According to DFT (r2SCAN), a W-on-Sc substitution (site 1 of 2) in cubic scandia (site fraction 1/16) has a computed largest gap near EF of 2.849 eV and a computed energy gap between occupied and unoccupied states of 1.172 eV. In the lab, undoped Sc2O3 (cubic, Ia-3) shows a band gap of 6.0 eV.
According to r2SCAN+SOC, Ag substituting for Zn in Cu2ZnSiS4 (space group Pc) (1 in 4) has a computed largest gap near EF of 2.087 eV and a computed energy gap between occupied and unoccupied states of 0.000 eV. Experimentally, undoped Cu2ZnSiS4 (phase not stated) has an optical gap of 3.25 eV (300 K, unpolarized, absorption).
According to DFT (PBEsol), a Cd-on-Zn substitution in chalcopyrite zinc silicon arsenide (site fraction 1/8) has a computed largest gap near EF of 1.001 eV and a computed energy gap between occupied and unoccupied states of 1.001 eV. In experiments on undoped ZnSiAs2 (I-42d), the band gap is 1.7 eV.
At the hybrid DFT (HSE06) level, a neutral In-site vacancy (site 3 of 3) in monoclinic Al3GaIn3P7 (space group Cm) (42-site supercell) shows a computed largest gap near EF of 1.128 eV and a computed energy gap between occupied and unoccupied states of 0.000 eV.
At the r2SCAN+SOC level, tetragonal ordered Ge0.2Si0.8 (space group I-4m2) shows a computed largest gap near EF of 0.664 eV and a computed energy gap between occupied and unoccupied states of 0.664 eV. As measured, Ge0.2Si0.8 (alloy, amorphous) has an optical gap of 1.62 eV (film, hydrogenated (a-Si1-xGex:H), glow discharge).
At the HISS level, As substituting for S in a sheet of YZnPS (1 in 8) (remark: doubtful) shows a computed largest gap near EF of 1.052 eV.
According to HISS, a neutral Zn vacancy in ZnPVO5 (space group C2/c) (32-atom cell) (remark: doubtful) has a computed largest gap near EF of 1.220 eV.
At the DFT (PBEsol) level, tetragonal LuNbO8Si2 (space group I-4) shows a computed largest gap near EF of 2.775 eV and a computed energy gap between occupied and unoccupied states of 2.775 eV.
At the hybrid DFT (HSE06) level, a Hg-on-In substitution (site 1 of 2) in triclinic ClCuIn2Se3 (space group P1) (site fraction 1/10) shows a computed largest gap near EF of 1.464 eV and a computed energy gap between occupied and unoccupied states of 0.000 eV.
At the rVV10 level, a neutral W-on-S antisite (site 1 of 5) in trigonal Mo2S5TeW (space group P3m1) (63-site supercell) shows a computed largest gap near EF of 0.356 eV and a computed energy gap between occupied and unoccupied states of 0.019 eV.
According to hybrid DFT (HSE06), a neutral Zn-on-Mg antisite (4-fold site) in trigonal Mg2S5TeZn4 (space group P3) (36-site supercell) has a computed largest gap near EF of 3.287 eV and a computed energy gap between occupied and unoccupied states of 3.287 eV.
According to mBJ, monoclinic AlGa2Sb3 (space group Cm) has a computed largest gap near EF of 0.925 eV and a computed energy gap between occupied and unoccupied states of 0.925 eV.
According to M11, a neutral Cu interstitial in orthorhombic Cs2SiZn (space group Cmcm) (32-site supercell) has a computed largest gap near EF of 4.359 eV, a computed energy gap between occupied and unoccupied states of 4.359 eV, a net spin magnetization integrated over the cell of 1 μ_B and a highest spin moment of any atom of 0.113 μ_B.
According to hybrid DFT (HSE06), a neutral Mn-site vacancy in wurtzite-stannite Cu2MnS4Si (32-site supercell) has a computed largest gap near EF of 2.095 eV, a computed energy gap between occupied and unoccupied states of 0.000 eV, a net spin magnetization integrated over the cell of 13 μ_B and a highest spin moment of any atom of 4.448 μ_B.
According to B3LYP, trigonal ordered Hf0.2Ti0.8S2 (space group P-3m1) has a computed largest gap near EF of 1.221 eV and a computed energy gap between occupied and unoccupied states of 1.221 eV.
According to hybrid DFT (HSE06), tetragonal InO8V2Y (space group I-4m2) has a computed largest gap near EF of 4.174 eV and a computed energy gap between occupied and unoccupied states of 4.174 eV.